ThCN [C2/m], +2% biaxial strain in the (100) plane by DFT-r2SCAN (remark: without LO-TO splitting) -> highest phonon wavenumber at q = 0 (without LO–TO splitting) 1894 cm⁻¹
zinc-blende InSb, +2% uniaxial strain along [001], other dimensions held by DFT-PBE (remark: without LO-TO splitting) -> highest phonon wavenumber at q = 0 (without LO–TO splitting) 162 cm⁻¹; vs experiment: unstrained InSb (zinc blende, F-43m): highest zone-centre phonon = 180 cm⁻¹ (Raman spectroscopy)
YAl4N5 [I4/m] by PET-OMAD-S+D3(BJ) (machine-learned potential) (remark: without LO-TO splitting) -> highest phonon wavenumber at q = 0 (without LO–TO splitting) 765 cm⁻¹
ordered InGa0.5Al0.5O3 [P-6m2], at 2 GPa by SevenNet-l3i5 (machine-learned potential) (remark: without LO-TO splitting) -> highest phonon wavenumber at q = 0 (without LO–TO splitting) 687 cm⁻¹
CdZnO2 [P3m1], on the lattice of MgZnO2 by DFT-PBEsol (remark: without LO-TO splitting) -> highest phonon wavenumber at q = 0 (without LO–TO splitting) 635 cm⁻¹
CsCl-type TiCo by DFT-PBE (remark: without LO-TO splitting) -> highest phonon wavenumber at q = 0 (without LO–TO splitting) 229 cm⁻¹
anti-K2NiF4-type Ca4As2O, +2% uniaxial strain along [001], other dimensions held by MACE-MPA-0 (machine-learned potential) (remark: without LO-TO splitting) -> highest phonon wavenumber at q = 0 (without LO–TO splitting) 396 cm⁻¹
Hf1 N2 Nb1 [P-6m2] by MACE-MPA-0 (machine-learned potential) (remark: without LO-TO splitting) -> highest phonon wavenumber at q = 0 (without LO–TO splitting) 612 cm⁻¹
Al1 Ga2 N2 Sb1 [Imm2] by PET-MAD-S 1.6 (machine-learned potential) (remark: doubtful: it relaxed to a cell whose proportions differ from the given one's by over 8%; without LO-TO splitting) -> highest phonon wavenumber at q = 0 (without LO–TO splitting) 751 cm⁻¹
Hf4TiN5 [I4/mmm] by PET-MAD-S 1.6 (machine-learned potential) (remark: without LO-TO splitting) -> highest phonon wavenumber at q = 0 (without LO–TO splitting) 613 cm⁻¹
ordered Ta0.5Nb0.5P [Imm2], +2.4% biaxial strain in the (010) plane, other dimensions held by DFT-PBE (remark: without LO-TO splitting) -> highest phonon wavenumber at q = 0 (without LO–TO splitting) 369 cm⁻¹
Fe1 Pd1 [R-3m] by EAM (force field) (remark: without LO-TO splitting) -> highest phonon wavenumber at q = 0 (without LO–TO splitting) 245 cm⁻¹
L10 PtPd [P4/mmm], -1% biaxial strain in the (001) plane by MACE-MPA-0 (machine-learned potential) (remark: without LO-TO splitting) -> highest phonon wavenumber at q = 0 (without LO–TO splitting) 191 cm⁻¹
β-Li3PO4 by DFT-PBE (remark: without LO-TO splitting) -> highest phonon wavenumber at q = 0 (without LO–TO splitting) 1006 cm⁻¹; vs experiment: highest zone-centre phonon = 1093 cm⁻¹ (powder, infrared absorption)
Bi1 Co1 [P63/mmc] by AM05 (remark: without LO-TO splitting) -> highest phonon wavenumber at q = 0 (without LO–TO splitting) 239 cm⁻¹
Ge7 Si5 [C2] by GFN1-xTB (tight binding) (remark: without LO-TO splitting) -> highest phonon wavenumber at q = 0 (without LO–TO splitting) 399 cm⁻¹